DFT results

hexagonal nickel monosilicide [P63/mmc], initialized in the NiAs-type phase by GFN1-xTB (tight binding) -> atomic volume 14.2 A^3/atom; vs observed: NiSi (Pnma): volume 12.09 Å³/atom (diffraction)
T2-Mo5B2Si by LDA -> density of states within about 0.4 eV of the Fermi energy 0.636 states/eV per atom
hexagonal CdSiSe2 [P-6m2], -3% uniaxial strain parallel to [0001] by rev-vdW-DF2 -> average transverse strain 1.168 %
alpha-LiAlO2 [R-3m], +2% biaxial strain in the (0001) plane by r2SCAN+D4 (remark: doubtful; without LO-TO splitting) -> highest phonon wavenumber at q = 0 (without LO–TO splitting) 717 1/cm
tetragonal Hf2SrBaO6 [P4/mmm], (110)-plane biaxial strain: +1.5% by PBEsol -> calculated minimum vertical band gap 3.643 eV
hexagonal Zn3LiB [P6/mmm] by MACE-MPA-0 (machine-learned potential) (remark: without LO-TO splitting) -> highest phonon wavenumber at q = 0 (without LO–TO splitting) 442 1/cm
beta-dizinc pyrophosphate by PBE -> atomic volume 11.3 A^3/atom; vs observed: Zn2P2O7 (C2/c): volume 10.96 Å³/atom (diffraction)
trigonal Pb3SeTe2 [P-3m1], P = 2 GPa by PBE -> (V − V0)/V0 -4.313 %
NbNiAl2 [I-4m2], +1.5% biaxial strain in the (001) plane by PBE -> frequency of the lowest Γ-point optical mode (negative values denote imaginary frequencies) 125.8 1/cm
α-zirconium [P63/mmc] by CHGNet 0.3.0 (machine-learned potential) -> shear modulus (VRH average) 9.27 GPa, VRH Young's modulus 26.91 GPa, relative energy E_rel (reference: P6/mmm structure) -28.28 meV per atom, Poisson's ratio (Hill) 0.452, vL (polycrystal) 4.054 km/s, polycrystalline transverse sound velocity 1.198 km/s; vs observed: shear modulus 34.54 GPa (298 K, average of experimental values), Young's modulus 96.5 GPa (tempered at 650 F), Poisson's ratio 0.35 (α), longitudinal speed of sound 4.65 km/s (polycrystal, 293 K), transverse speed of sound 2.361 km/s (polycrystal, ultrasonic interferometry)
trigonal Au3CsSe2 [P-3m1], (10-10)-plane biaxial strain: -1.5% by PBEsol -> atomic volume 29.2 A^3/atom; vs observed: unstrained Au3CsSe2 (P-3m1): volume 29.64 Å³/atom (diffraction)
MnV2As2O10 [Fdd2] by PBE+U -> max. atomic spin moment ms 4.680 μB
orthorhombic Ta2AsP [Imm2], +4.5% uniaxial strain parallel to [010] by PBE -> strain energy per atom 20.60 meV per atom, σ (uniaxial, tension positive) 8.908 GPa
monoclinic Ga3P2Sb [P2/m] by r²SCAN -> ⟨dNN⟩ (P site, 6-fold coordination) 2.635 Å
trigonal GeSi5 [P31m] by GW (G0W0@PBE) -> calculated minimum vertical band gap 1.319 eV
hexagonal SnTi3 by optB88-vdW -> density of states within about 0.2 eV of the Fermi energy 1.097 states/eV per atom
rhombohedral Zr4LiN4Cl4 [R-3m], (0001)-plane biaxial strain: -0.75% by LDA (remark: doubtful) -> density of states within about 0.4 eV of the Fermi energy 0.161 states/eV per atom
Sn2HfTe3S2Se, isolated sheet, -0.5% in-plane biaxial strain by PBE -> density of states within about 0.2 eV of the Fermi energy 0.217 states/eV per atom, strain energy per atom 0.446 meV per atom, mean normal membrane stress (tension positive) -0.336 N/m
rhombohedral MnHfNi2O6 [R3] by PBE (remark: not the ground state) -> formation energy -1.70 eV per atom
Pb6ZnSe7 [R-3m] by MACE-MPA-0 (machine-learned potential) -> formation energy -0.53 eV per atom
rhombohedral sodium metathioantimonite [R-3m] by PBEsol -> density ρ 3.881 g/cm³, mean distance to the closest neighbouring atom 2.784 Å, lattice constant a 3.928 Å, c-axis lattice parameter 20.07 Å, ⟨dNN⟩ (Sb site, 6-fold coordination) 2.749 Å; vs observed: NaSbS2 (β, NaCl type, high-temperature modification, Fm-3m): density 3.6 g/cm³ (X-ray density)
trigonal Hf3SnPb2O9 [P-3m1] by r²SCAN -> density ρ 9.507 g/cm³, mean distance to the closest neighbouring atom 2.196 Å, lattice constant a 5.842 Å, c-axis lattice parameter 7.166 Å, ⟨dNN⟩ (Hf site, 6-fold coordination) 2.068 Å
rhombohedral W2VN3 [R32], R32-type order, 58% pairs of dissimilar atoms by PET-OMAD-S (machine-learned potential) -> formation energy -0.74 eV per atom
chromium diselenide, isolated sheet by HSE06 (remark: not the ground state) -> magnetic moment 0.75 μB/atom